DFT results

BaMgTe₂ in #166
functional: r2SCAN
cell volume per atom: 34.4 Å^3/atom

In₃GaP₂Sb₂ in #8, at a pressure of 2 GPa
functional: PBEsol
cell volume per atom: 27.3 Å^3/atom

Ta₂Mo₃Ni in #166
functional: PBEsol
cell volume per atom: 15.5 Å^3/atom

InGeSb₂ in #166
functional: PBEsol
cell volume per atom: 25.5 Å^3/atom

CGe2Pb3Si2 in Cm
functional: HISS
cell volume per atom: 23.8 Å^3/atom

Sc₃Zr₂TiCo₆ in #65, (001)-plane biaxial strain: +2.4%
functional: PBEsol
cell volume per atom: 15.1 Å^3/atom

MgCd₂HgS₄ in #121
functional: r2SCAN
cell volume per atom: 24.8 Å^3/atom

NaAgO₂ in #12
functional: PBEsol
cell volume per atom: 13.0 Å^3/atom

Sn2Ge2S2TeSe in Pm
functional: LDA
cell volume per atom: 23.7 Å^3/atom

SrCaCu2 in Fm-3m
functional: HSE06
cell volume per atom: 25.9 Å^3/atom

Sc₃Co in #194
functional: PET-OMat-S (machine-learned potential)
cell volume per atom: 19.4 Å^3/atom

Sb₄AlNAs₄ in #82, ε_[110] = +1%, uniaxial
functional: PBEsol
cell volume per atom: 23.7 Å^3/atom

alpha-Sn in Fd-3m, -2% uniaxial strain along [110]
functional: PBEsol
cell volume per atom: 34.5 Å^3/atom
measured: unstrained Sn (Fd-3m): volume 34.19 Å³/atom (diffraction)

CuAl2AsS2 in I-4m2
functional: HSE06
cell volume per atom: 20.0 Å^3/atom

AuPt₃ in #139
functional: AM05
cell volume per atom: 15.4 Å^3/atom

Ta2RhNiCu2Al2 in P-4m2
functional: LDA
cell volume per atom: 13.5 Å^3/atom